PET-OMAD-S (machine-learned potential) gives monoclinic La8Bi2As3PTe2 (C2/m) a volume of 31.2 Å³/atom.
DFT-PBEsol predicts that monoclinic Sr3Al2Sn4 (C2/m) has a density of states within about 0.4 eV of the Fermi level of 0.249 states/eV per atom.
r2SCAN+rVV10 predicts that a W atom occupying a vanadium lattice site in orthorhombic VCr2AlB4 (Pmmm) (1 in 4) has a density of states within about 0.4 eV of the Fermi level of 0.358 states/eV per atom.
DFT-r2SCAN gives a neutral Al-on-Ge antisite in YRhAl4Ge2 (R-3m) (32-atom cell) a density of states within about 0.4 eV of the Fermi level of 0.272 states/eV per atom.
DFT-HSE06 gives the (100) surface of Rb2MgHF3 (Immm) (8.1 Å film) an ionization energy of 5.09 eV.
DFT-PBEsol gives rhombohedral Ta6Nb6Pd3Pt (R3) a volume of 16.9 Å³/atom.
MACE-MPA-0 (machine-learned potential) predicts that BaSrSn2Zn2Sb4 (Cm) has a transverse speed of sound in a polycrystal of 1.689 km/s and an elastic Debye temperature of 179.0 K.
As measured, Lu2Si2O7 (C2/m) has an optical gap of 7.15 eV (10 K, exciton peak in synchrotron VUV luminescence excitation). DFT-PBEsol predicts that beta-lutetium pyrosilicate has a calculated band gap of 4.61 eV.
DFT-HSE06 predicts that a Cl atom occupying a Se lattice site (site 3 of 3) in trigonal MgCd3Se3Te (P3m1) (1 in 12) has a calculated widest gap near the Fermi level of 0.894 eV and a calculated gap between filled and empty levels of 0.000 eV.
DFT-PBEsol predicts that Ag substituting for Pd (site 1 of 2) in Sr8Pd5Au (I-4) (5% Ag) has a density of states within about 0.4 eV of the Fermi level of 0.451 states/eV per atom.
DFT-HSE06 predicts that a (10-10) slab of MgCu3Zn2 (about 11 Å thick, with Ag for the outermost Cu) (remark: doubtful) has a density of states within about 0.2 eV of the Fermi level of 0.319 states/eV per atom.
MACE-MPA-0+D3(BJ) (machine-learned potential) gives Mg5BeNiO8 (Immm) (remark: doubtful: the cell and its end members may not have kept one structure) an energy of mixing from Mg6NiO8 and Be6NiO8 in the Fm-3m structure of 41.60 meV/atom.
rMS-RPBEl predicts that rhombohedral InGa4AsSb4 (R3m) has a density of states within about 0.4 eV of the Fermi level of 0.052 states/eV per atom.
DFT-HSE06 predicts that Y substituting for Nb in AlB2-type NbB2 (P6/mmm) (6.25% Y) has a density of states within about 0.4 eV of the Fermi level of 0.265 states/eV per atom.
SevenNet-0 (machine-learned potential) gives a neutral Zr vacancy (site 2 of 2) in Zr8ZnN4 (P-1) (26-atom cell, from the pure elements) a formation energy of 2.76 eV.
DFT-HSE06 gives a tetragonal ReGaSi(110) slab (P4/nmm) (6.7 Å film) a work function of 4.21 eV.
When Al2O3 (C2/m) is measured, the volume is 9.37 Å³/atom (diffraction). SevenNet-0 (machine-learned potential) predicts that θ-Al2O3 (C2/m) has a volume of 9.6 Å³/atom.
DFT-PBEsol gives a tetragonal BaPt2Zn2(100) slab (I4/mmm) (8.6 Å film) a surface energy of 1.02 J/m2.
DFT-PBEsol predicts that neutral Rh on the Cr site in monoclinic CrRhPtPd (Pm) (32-atom cell) has a density of states within about 0.4 eV of the Fermi level of 0.971 states/eV per atom, a spin polarisation near the Fermi level of 6.56 %, a net spin moment of the cell of 0.442 μB and a largest spin moment on one atom of 1.664 μB.
HISS predicts that a neutral Cr-on-Li antisite in a sheet of LiCrBr4 (36-atom cell) (remark: doubtful) has an ionization energy of 6.09 eV.
r2SCAN+rVV10 gives a neutral vacant In site (next to 2 N) in tetragonal In4NAs3 (P-4m2) (32-atom cell) (remark: doubtful: the moment doesn't fit the electron count, so bands are partly filled on this k-mesh) a calculated gap between filled and empty levels of 0.000 eV.
rVV10+SOC gives tetragonal NpOI (P4/nmm) a net magnetic moment of 1.24 μB/atom.
BLYP predicts that hexagonal Sc2NbB6 (P6/mmm) has a density of states within about 0.4 eV of the Fermi level of 0.193 states/eV per atom.
DFT-r2SCAN predicts that a (101) slab of Mg2HfZn3 (about 12 Å thick ({310} on the underlying cubic axes), with Li for the outermost Mg) has a density of states within about 0.2 eV of the Fermi level of 0.511 states/eV per atom.
DFT-HSE06 gives Zr2CuSi4 (Cmcm) (remark: doubtful: it includes the strain energy of another functional's geometry) a formation energy of -0.63 eV/atom.
In the lab, MnSn2 (I4/mcm) shows a volume of 19.94 Å³/atom (157 K, diffraction). DFT-r2SCAN predicts that tetragonal MnSn2 (manganese distannide) (I4/mcm) has a volume of 20.9 Å³/atom.
PET-OMAD-S (machine-learned potential) gives a neutral vacant Te site (next to 1 Bi, 3 In and 2 Sb) in monoclinic In2BiSbTe4 (P2/m) (32-atom cell, from the pure elements) a formation energy of 0.66 eV.
r2SCAN+D3(BJ) predicts that a Sb atom occupying a Nb lattice site (8-fold site) in tetragonal Nb5Se2 (I4/mmm) (1 in 25) has a density of states within about 0.4 eV of the Fermi level of 0.654 states/eV per atom.
DFT-PBEsol predicts that rhombohedral Pb2STe (R3m) has a calculated band gap of 0.70 eV.
EAM (force field) gives monoclinic CuAuAg3 (C2/c) an elastic Debye temperature of 233.0 K.
SG4 predicts that cubic Cu3Sb (tricopper antimonide) (Pm-3m) has a density of states within about 0.4 eV of the Fermi level of 0.290 states/eV per atom.
WC predicts that a monoclinic Pb2SeTe(110) slab (P2/m) (3.8 Å film) has an electron affinity of 3.68 eV.